Ge₂HfO₈Zr (#82); AM05; computed VBM–CBM gap 4.05 eV
HfPt2Ga (P63/mmc); hybrid DFT (HSE06); computed VBM–CBM gap 0.00 eV
D022-Ga₃Ti; DFT (r2SCAN); computed VBM–CBM gap 0.00 eV [measured: band gap = 0 eV (tetragonal, a metal, no gap)]
CdZn2S2Se (C222); hybrid DFT (HSE06); computed VBM–CBM gap 1.84 eV
Zn3As2O8 (P-1); hybrid DFT (HSE06); computed VBM–CBM gap 4.22 eV
MnFePtGa intermetallic (#216); PBEsol+SOC; computed VBM–CBM gap 0.00 eV
aluminum scandium indium nitride AlScInN₃ (#10); HISS; computed VBM–CBM gap 3.29 eV
magnesium cadmium zinc sulfide Mg₂CdZnS₄ (#115); r2SCAN+D4; computed VBM–CBM gap 2.90 eV
N₂S₂Ti₃Zr (#156); hybrid DFT (HSE06); computed VBM–CBM gap 0.00 eV
LuScCu2O2S2 (P4mm); hybrid DFT (HSE06); computed VBM–CBM gap 2.53 eV
TiCo2Ge (Fm-3m), -1% biaxial strain in the (110) plane; mTASK; computed VBM–CBM gap 0.00 eV
Al2Se2Te (I41md), -3% uniaxial strain along [100]; WC; computed VBM–CBM gap 2.38 eV
PtMn intermetallic (#123), uniaxial strain ε = +1.6% along [001]; r2SCAN+rVV10; computed VBM–CBM gap 0.00 eV [measured: unstrained PtMn (P4/mmm): band gap = 0 eV (metallic, no gap)]
C₃NSc₅ (#186), sheared by +1.5% between the [0001] and [11̄00] axes; HSEsol; computed VBM–CBM gap 0.57 eV
calcium iron silicide CaFe₂Si₂ (#139), uniaxial strain ε = -1% along [100]; PBEsol+DMFT; computed VBM–CBM gap 0.00 eV
LaAlTe2 (P1); TPSSh; computed VBM–CBM gap 0.81 eV
AlHgIS (#156); rSCAN; computed VBM–CBM gap 1.05 eV
scandium indium yttrium nitride Sc₄In₂YN₇ (#160); hybrid DFT (HSE06); computed VBM–CBM gap 1.76 eV
TaNbCo₃Cu intermetallic (#160), (0001) biaxial strain, ε = +1.5%; LDA (VWN); computed VBM–CBM gap 0.00 eV
SnSi3 (P3m1), +1.5% biaxial strain in the (0001) plane, other dimensions held; hybrid DFT (HSE06); computed VBM–CBM gap 0.52 eV
BaMgF4 (Cmc21); DD-PBE0+SOC; computed VBM–CBM gap 12.35 eV [measured: optical gap = 9.5 eV (absorption onset from transmission and excitation spectra)]
Hf₂S₄Se₂Sn (#164), sheared by +3.6% between the [0001] and [11̄00] axes; HSE06+D3; computed VBM–CBM gap 1.22 eV
CdS₂Se₂Zn₃ (#160); DD-r2SCANH; computed VBM–CBM gap 2.27 eV
ruthenium germanide Ru₅Ge (#10), uniaxial strain ε = +1% along [010]; DFT (PBEsol) (remark: doubtful: it relaxed to a cell whose proportions differ from the given one's by over 8%); computed VBM–CBM gap 0.00 eV